Simulation summary

Formula & Symmetry & System & observed & Theory & Volume [Å³/atom] \\
\hline
Cs$_2$HgGeSe$_4$ & I$\bar{4}$2m, no. 121 & - & - & WC & 32 \\
Mg$_2$Cd$_3$HgS$_6$ & P3m1, no. 156 & - & - & PET-OMat-S (machine-learned potential) & 25 \\
Ba$_2$Lu$_2$O$_5$ & P4/mmm, no. 123 & biaxial ε$_∥$ = +3%, (001) plane & - & MACE-MPA-0 (machine-learned potential) & 18 \\
MgHgSeTe & P3m1, no. 156 & - & - & DFT-HSE06 & 31 \\
Na3VS2Se2 & Fmm2 & - & - & r²SCAN+rVV10 & 23 \\
Ba6InGaO10 & I-42m & +1.5% biaxial strain in the (001) plane & - & r²SCAN+D3(BJ) & 18 \\
BeS & P4$_2$/mnm, no. 136 & - & - & DFT-PBEsol & 15 \\
IrPt$_4$ & I4/m, no. 87 & - & - & OFR2 & 15 \\
BaTi$_2$O$_5$ & C2, no. 5 & - & volume 12.70 Å³/atom (293 K, diffraction) & DFT-PBEsol & 13 \\
Y$_2$CrN & R$\bar{3}$m, no. 166 & biaxial ε$_∥$ = -1.5%, (0001) plane & - & DFT-HSE06 & 20 \\
NaLiSc$_2$Te$_4$ & I$\bar{4}$, no. 82 & - & - & DFT (LDA) & 34 \\
NiAs-type MgS & P6$_3$/mmc, no. 194 & - & MgS (Fm-3m): volume 17.61 Å³/atom (diffraction) & WC & 18 \\
Ba$_2$MgIn$_3$ & Cm, no. 8 & at 1.5 gigapascals & - & MACE-MPA-0 (machine-learned potential) & 32 \\
LiO & P4$_2$/mmc, no. 131 & - & LiO (P63/mmc): volume 8.37 Å³/atom (diffraction) & DFT-r2SCAN & 10 \\
Ga2Al3P3As2 & R3m & +0.5% biaxial strain in the (0001) plane & - & DFT-r2SCAN & 22 \\
Pb4MgS5 & R-3m & - & - & AM05 & 24 \\
Ti$_5$Cr & Cmmm, no. 65 & - & - & vdW-DF3-opt1 & 16 \\
Sc$_6$Lu$_2$InS$_3$ & C2/m, no. 12 & - & - & r²SCAN+rVV10 & 22 \\
NaKH$_2$ & R3m, no. 160 & - & - & SevenNet-0 (machine-learned potential) & 19 \\
Ge$_2$STe & Cm, no. 8 & - & - & DFT-PBEsol & 23 \\
LiLu$_2$RuO$_6$ & P2$_1$/c, no. 14 & -1.6% [010] uniaxial strain & - & DFT-PBEsol & 11 \\
WCoCu & Imm2 & - & - & HISS & 12 \\
MgCd$_2$ZnSe$_4$ & R3m, no. 160 & - & - & SevenNet-0 (machine-learned potential) & 28 \\
ScAu5 & P4/mmm & - & - & optB88-vdW & 19 \\